{"formula": "Se₇TaTeW₃", "sg": "P3m1", "case": "molybdenum dopant on a tungsten site (Mo_W) (site 1 of 3), 16.7% Mo doping", "xc": "HSE06+D3(BJ)", "remark": "doubtful: the cells may be in different spin or electronic states, so their differences needn't come from the stated change", "near-Fermi-level density of states (DOS, window half-width ≈ 0.4 eV) [states/eV per atom]": 0.128}
{"formula": "Cl₄ORe", "sg": "I4", "case": "neutral oxygen vacancy (V_O), relative to the pure elements, supercell of 30 atoms", "xc": "MACE-MPA-0 (machine-learned potential)", "remark": "doubtful: it includes the strain energy of another functional's geometry", "formation energy [eV]": 2.2}
{"formula": "NiF₃ (nickel trifluoride)", "sg": "R-3", "case": "(11-20) surface plane, d_slab = 4.8 Å", "xc": "MS0", "net magnetic moment μ [Bohr magnetons per atom]": 0.2}
{"formula": "BaCaCu₂Si₂", "sg": "P-3m1", "case": "aluminum dopant on a silicon site (Al_Si), 1-in-8 replacement", "xc": "MS-B86bl", "remark": "doubtful", "near-Fermi-level density of states (DOS, window half-width ≈ 0.4 eV) [states/eV per atom]": 0.553}
{"formula": "trirutile zinc tantalate", "xc": "mBJ", "calculated widest gap in the density of states around EF [eV]": 4.302, "calculated energy gap between occupied and unoccupied states [eV]": 4.302, "experiment": "ZnTa2O6 (Pbcn): band gap 4.36 eV"}
{"formula": "Nb3C2", "sg": "P4/mbm", "xc": "PBEsol", "E_form [eV per atom]": -0.3}
{"formula": "In₆Pd₅", "sg": "C2/m", "case": "neutral palladium vacancy (V_Pd) (site 2 of 3), periodic cell with 33 atoms", "xc": "PBEsol", "near-Fermi-level density of states (DOS, window half-width ≈ 0.4 eV) [states/eV per atom]": 0.352}
{"formula": "HfNb2Mo3N6", "sg": "P312", "case": "Ta substituting for Nb (site 2 of 2), 1 in 6", "xc": "r2SCAN", "substitution energy [eV]": 0.1}
{"formula": "Cu2ZnSiSe4", "sg": "Pmn21", "case": "Bi substituting for Se (site 3 of 3), 1 in 16", "xc": "r2SCAN+D3(BJ)-ATM", "net spin magnetization integrated over the cell [μ_B]": 1, "largest single-site spin moment (m_max) [μ_B]": 0.182}
{"formula": "CdMg₂Se₅Zn₂", "sg": "Imm2", "case": "antimony dopant on a selenium site (Sb_Se) (next to 3 Mg and 1 Zn), 5% Sb doping", "xc": "RS-DDH", "remark": "doubtful", "calculated widest gap in the density of states around EF [eV]": 1.394}
{"formula": "Ag₅Zr(110) surface", "sg": "C2/m", "case": "d_slab = 11.0 Å", "xc": "r2SCAN", "calculated energy band gap [eV]": 0.0}
{"formula": "perovskite LaNO₂Zr", "case": "neutral interstitial nitrogen (Nᵢ), periodic cell with 40 atoms", "xc": "HSE06", "calculated widest gap in the density of states around EF [eV]": 2.116, "calculated energy gap between occupied and unoccupied states [eV]": 2.116, "net spin magnetization integrated over the cell [μ_B]": 1, "largest single-site spin moment (m_max) [μ_B]": 0.230, "experiment": "undoped LaNO2Zr (Pnma): band gap 2.8 eV"}
{"formula": "LaCu2Zn4", "sg": "I4/mmm", "case": "(101) surface, 4.0 Å film", "xc": "r2SCAN+D3(BJ)+SOC", "work function φ [eV]": 4.3}
{"formula": "SnV(10-10) surface", "sg": "P6/mmm", "case": "d_slab = 12.5 Å", "xc": "r2SCAN+SOC", "near-Fermi-level density of states (DOS, window half-width ≈ 0.2 eV) [states/eV per atom]": 0.652}
{"formula": "Ca4Ag2InGa", "sg": "R-3m", "case": "(11-20) surface, 7.8 Å film", "xc": "PBEsol", "near-Fermi-level density of states (DOS, window half-width ≈ 0.2 eV) [states/eV per atom]": 0.768}
{"formula": "CsIBr2", "sg": "R-3m", "xc": "LDA", "calculated minimum direct band gap [eV]": 2.141}